First-principles data

[HSE] Mn₃Sn (space group P6₃/mmc, hexagonal): bulk modulus = 63 GPa [expt.: bulk modulus = 64.5 GPa (hexagonal kagome, antiferromagnetic, single crystal, 300 K, resonant ultrasound spectroscopy)]
[HSEsol] palladium iodate (space group Pbca, orthorhombic): lattice constant a = 5.753 Å, lattice constant b = 6.015 Å, lattice constant c = 15.017 Å [expt.: a = 5.839, b = 6.037, c = 15.071 Å (293 K, diffraction, on the paper's own axes)]
[GGA-PBE] skutterudite cobalt triantimonide: volume = 24 Å³ per atom [expt.: volume = 23.69 Å³/atom (diffraction)]
[r²SCAN] Cu₆Sn₅ (space group C2/c, monoclinic): elastic constant C33 = 150 GPa, elastic constant C44 = 39.0 GPa, elastic constant C66 = 44.1 GPa